Formula, Space group, System, Functional, Average volume per atom [A^3/atom], lab value
gamma-TiAl, P4/mmm, -, GGA-PBE, 16.2, -
lanthanum chromium germanide (LaCrGe₃), P6₃/mmc, "collinear AFM, moments changing sign from one (0001) plane to the next", GGA-PBE, 19.5, "LaCrGe3 (P63/mmc): volume = 19.20 Å³/atom (295 K, diffraction)"